Computed values

tetragonal Fr2MoOBr5 (space group I4mm) (cell parameters taken from Fr2MoOCl5) was studied in r2SCAN meta-GGA, where its net magnetic moment equals 0.11 μB/atom.
Fe3Ge (space group Fm-3m) (-1.2% uniaxial strain along [111]) was studied in PBEsol+SOC, where its net magnetic moment equals 1.39 μB/atom. In the lab, unstrained Fe3Ge (Fm-3m) shows a saturation moment per atom of 1.323 μB (saturation magnetisation).
tetragonal Ni7Al (space group I4/mmm) ((100)-plane biaxial strain: +1.5%, cell clamped out of plane) was studied in GGA-PBEsol, where its net magnetic moment equals 0.32 μB/atom.
Within HSE06 hybrid DFT, spinel MgV2O4 (space group Fd-3m) (remark: not the ground state) is found to have a net magnetic moment of 0.57 μB/atom.